## ZrS2Cl2 (P-1)
HSE06+D3 results
calculated Eg^dir: 2.42 eV
density ρ: 3.31 g/cm^3
energy above the lowest-energy combination of other phases: -2 meV/atom

## Bi7K3Se12 (P-3)
HSE06 results
calculated Eg^dir: 1.60 eV

## TiOF (P2_1/c)
HSE06 results
calculated Eg^dir: 1.70 eV

## PdTl2Cl4 (P4/mmm)
HSE06 results
calculated Eg^dir: 2.70 eV

## SnSiS3 (Pna21)
r2SCAN+rVV10 results
calculated Eg^dir: 2.51 eV

## K3SbI (C2/m)
HSE06 results
calculated Eg^dir: 0.67 eV

## alpha-Cs3Sb2Cl9 (P-3m1)
HSE06 results
calculated Eg^dir: 3.00 eV
expt.: Cs3Sb2Cl9 (orthorhombic beta phase, Pnma): optical gap = 2.86 eV (UV-vis absorption)

## BiCsCl6 (R-3)
vdW-DF3-opt2 results
calculated Eg^dir: 0.80 eV

## Ba2H3Br (P-3m1)
HSE06 results
calculated Eg^dir: 3.43 eV

## InAs
HSE06 results
calculated Eg^dir: 0.43 eV
expt.: band gap = 0.35 eV (298 K)

## SnCl2F2 (I4/mmm)
HSE06 results
calculated Eg^dir: 3.75 eV

## CdCl2 (P-3m1)
HSE06 results
calculated Eg^dir: 5.13 eV
expt.: CdCl2 (R-3m): band gap = 6.4 eV (single crystal, near-normal-incidence reflectance)